compound	symmetry	case	theory	theoretical energy band gap [eV]	experimental value
AuSnBO4	P21/c	-	r²SCAN+rVV10	0.65	-
calcium scandium silicate	Ia3̄d	-	DFT (r2SCAN)	4.77	-
Ga₂₂Ti₁₈N₉	C2/m	NSP calculation	DFT (r2SCAN)	0.00	-
chromous sulfide	P4₂/mmc	-	hybrid DFT (HSE06)	2.73	-
AlGaO₃	R3̄	-	hybrid DFT (HSE06)	6.04	AlGaO3 (alloy, R-3c): band gap = 6.45 eV (film, XPS energy-loss onset)
LuEu₂S₃	P3̄m1	-	DFT (r2SCAN)	0.00	-
Chevrel-phase Mo₆YSe₈	-	-	DFT (r2SCAN)	0.00	band gap = 0 eV (a metal, no gap)
Re₂Nb₂Ba₃K₂O₁₃	Amm2	-	hybrid DFT (HSE06)	1.33	-